Computed values

At the DFT (r2SCAN) level, monoclinic Bi4SbO4I [C2/m, monoclinic] shows a crystallographic density Dx of 9.028 g/cm³, an average nearest-neighbor distance of 2.473 Å, a unit-cell parameter a of 13.44 Å, a b lattice parameter of 3.981 Å, a unit cell dimension c of 8.198 Å and a lattice parameter β (conventional cell) of 105.6 °.

According to DFT-PBE, tetragonal ordered Hf0.5Zr0.5O2 [P-4m2, tetragonal] (-0.5% equibiaxial strain in (001)) has a unit-cell parameter a of 3.587 Å, a unit cell dimension c of 5.266 Å, a crystallographic density Dx of 8.177 g/cm³, an average nearest-neighbor distance of 2.067 Å, a shortest bond length from O to its first coordination sphere of 2.061 Å and a distance from oxygen to the furthest atom in its first coordination sphere of 2.072 Å.

According to DFT-PBE, orthorhombic HfTi2VS8 [Pmmm, orthorhombic] (+1% equibiaxial strain in (100)) has an atomic volume of 20.5 A^3/atom.

According to DFT-PBE, orthorhombic ordered Zr0.75Ti0.25O2 [C222, orthorhombic] (-2.25% (100) biaxial strain, out-of-plane dimension fixed) (remark: doubtful: it includes the strain energy of another functional's geometry) has an E(ε) − E(0) of 31.11 meV per atom.

According to DFT (LDA), B4 zinc(II) oxide has an elastic stiffness coefficient c33 of 233.0 GPa, an elastic stiffness coefficient c44 of 35.56 GPa, a VRH Poisson's ratio of 0.383, a longitudinal sound velocity vl (polycrystalline) of 6.008 km s⁻¹, a polycrystalline transverse sound velocity of 2.621 km s⁻¹ and a Debye characteristic temperature from elastic data of 390.2 K. Measurements on it find a C33 of 213.8 GPa (wurtzite), a C44 of 42.5 GPa (hexagonal (6mm), single crystal), a Poisson's ratio of 0.345 (isotropic average of measured elastic constants), a longitudinal speed of sound of 6.4 km/s (zincite), a transverse speed of sound of 2.803 km/s (zincite, polycrystal, 298 K, 99% dense, ultrasonic interferometry) and a Debye temperature of 415.8 K (wurtzite, single crystal, 293 K, from elastic constants, ultrasonic pulse).

According to PBE+U, rhombohedral Eu5Co2C6 [R-3m, rhombohedral] has an E_form of 0.57 eV atom⁻¹.

At the rev-vdW-DF2 level, TiMoS2Te2 [P-6m2] shows a unit-cell parameter a of 3.308 Å, a unit cell dimension c of 13.60 Å, a crystallographic density Dx of 5.966 g/cm³, an average nearest-neighbor distance of 2.610 Å, a shortest bond length from Te to its first coordination sphere of 2.776 Å and a distance from tellurium to the furthest atom in its first coordination sphere of 2.776 Å.

At the DFT-PBEsol level, cubic GaPt7 [Fm-3m, cubic] shows an E_form of -0.22 eV atom⁻¹.

At the PBEsol+D3 level, orthorhombic indium(III) antimonide [Pmmn, orthorhombic] (-2.25% [100] uniaxial strain) (remark: doubtful) shows a Fermi-surface average of vF of 10.21 10⁵ m/s.

At the DFT-PBEsol level, cubic tin antimonide [Fm-3m, cubic] (cell parameters taken from SnAs) shows a near-Fermi-level density of states (DOS, window half-width ≈ 0.2 eV) of 0.347 states/eV per atom and a Fermi-surface average of vF of 15.48 10⁵ m/s.

According to DFT-PBEsol, orthorhombic barium hydride has an atomic volume of 17.8 A^3/atom. As measured, it has a volume of 18.54 Å³/atom (diffraction).

At the PET-OMat-S (machine-learned potential) level, rhombohedral Co3NiGeSi3 [R3, rhombohedral] (+1.5% shear deformation between [11-20] and [1-100]) shows an E(ε) − E(0) of 0.772 meV per atom and a shear component of the stress tensor of 1.442 GPa.

At the WC level, γ′-Fe4C (nonmagnetic calculation) (remark: doubtful: it includes the strain energy of another functional's geometry) shows a ΔE relative to the FM-initialized calculation of 268.3 meV per Fe atom.

According to DFT (LDA), defect chalcopyrite zinc gallium selenide (+1% equibiaxial strain in (001)) has a calculated minimum direct energy gap of 1.384 eV. When unstrained ZnGa2Se4 (defect chalcopyrite, I-4) is measured, the band gap is 2.2 eV (298 K, approximate).

According to rev-vdW-DF2, orthorhombic ordered CdS0.25Se0.5Te0.25 [Pmm2, orthorhombic] has an E_form of -0.44 eV atom⁻¹.

According to revPBE+D3, GaAlO3 [R3c] (-3% uniaxial strain along [0001]) has a calculated bandgap energy of 3.71 eV. In the lab, GaAlO3 (alloy, R-3c) shows a band gap of 6.45 eV (film, XPS energy-loss onset).

At the DFT (r2SCAN) level, L12 Ni3Fe [Pm-3m] shows a near-Fermi-level density of states (DOS, window half-width ≈ 0.2 eV) of 0.598 states/eV per atom, a Fermi-surface average of vF of 3.807 10⁵ m/s, a spin polarization ratio near the Fermi energy of -56.52 % and a largest local magnetic moment (spin contribution) of 3.167 μ_B. As measured, it has an ordered moment of 2.97 μB (Cu3Au type (L1_2), for Fe, 298 K, neutron diffraction and magnetization).

According to DFT (LDA), HgZnSTe [R3m] (at 4 GPa) has an atomic volume of 24.1 A^3/atom.

At the DFT-PBEsol level, trigonal ordered Ga0.5Al0.5N [P3m1, trigonal] (+1% (0001) biaxial strain, out-of-plane dimension fixed) shows a calculated bandgap energy of 2.73 eV.

At the DFT-PBEsol level, tetragonal SbNbO4 [P4/mmm, tetragonal] (remark: doubtful) shows a near-Fermi-level density of states (DOS, window half-width ≈ 0.2 eV) of 0.304 states/eV per atom.

At the MS2 level, cubic RbNiF3 [Pm-3m] shows a magnetic moment of 0.00 Bohr magnetons per atom. As measured, RbNiF3 (6H, P63/mmc) has a saturation moment per atom of 0.152 μB.

According to DFT-PBE, tetragonal HfWO5 [I4mm, tetragonal] (at 5 GPa) has a change in cell volume of -3.795 %.

At the MACE-MPA-0 (machine-learned potential) level, monoclinic ordered Hf0.5Zr0.5GeO4 [P2, monoclinic] (remark: without LO-TO splitting) shows a highest Γ-point phonon frequency of 731 cm-1.

At the DFT (LDA) level, ZnGeN2 [P-6m2] shows a near-Fermi-level density of states (DOS, window half-width ≈ 0.2 eV) of 0.332 states/eV per atom and a Fermi-surface average of vF of 3.649 10⁵ m/s.